DFT results

MgHgSi2As4 (No. 82), Cu incorporated on the Mg sublattice by r2SCAN, against HSE06's band edges => donor ionisation energy (E_C − E_D) 1.36 eV, acceptor level above the VBM 0.49 eV, min(E_T − E_V, E_C − E_T) for the deepest defect level 0.49 eV, defect-related photoluminescence (PL) peak energy 0.90 eV, defect capture barrier E_b (classical) 2.10 eV
calcium-ferrite-type CaGa2O4 (Pnma) by r2SCAN meta-GGA => single-particle level of the hole polaron measured from the VBM 1.96 eV, hole self-trapping energy 0.73 eV
Y3GaO6 (Cmc21), neutral O vacancy by HSE06 hybrid DFT => vacancy-induced Δμ_tot 0.00 Bohr magnetons
Ba2CrO5 (No. 12) by r2SCAN meta-GGA => ρ 4.65 g/cm³, E_hull (compound itself excluded from the hull) 8 meV atom⁻¹, atomisation energy per atom 5.32 eV per atom
MnP-type PdGe by r2SCAN meta-GGA => average volume per atom 16.1 A^3/atom [experiment: volume 15.75 Å³/atom (diffraction)]
Y2Te3 (No. 70) by HSE06 hybrid DFT => calculated lowest direct bandgap 1.29 eV
RbBS2 (No. 167) by r2SCAN+rVV10 => ΔE_f -1.02 eV per atom
Pd3Pt2 (I4/mmm) by DFT (PBEsol) => bulk modulus B_0 240 GPa
rutile GeO2 (P42/mnm), (100) surface by the study of adsorption in HSE06+D4 (starting from r2SCAN's structures) (remark: at this coverage) => energy of adsorption of hydrogen from D4-corrected HSE06 0.67 eV
AgBiO2 (No. 11) by the RPA on parting layers (on PBEsol's orbitals, with r2SCAN+D4's spacing and relaxation) => RPA interlayer binding energy 29.5 meV/Å²
CuNb4Te2Se6 (No. 186) by r2SCAN meta-GGA => magnetic moment 0.00 μB per atom
MgSnAsP (No. 24), Zn interstitial defect by r2SCAN+rVV10, against HSE06's band edges => donor ionisation energy (E_C − E_D) 0.22 eV, min(E_T − E_V, E_C − E_T) for the deepest defect level 0.72 eV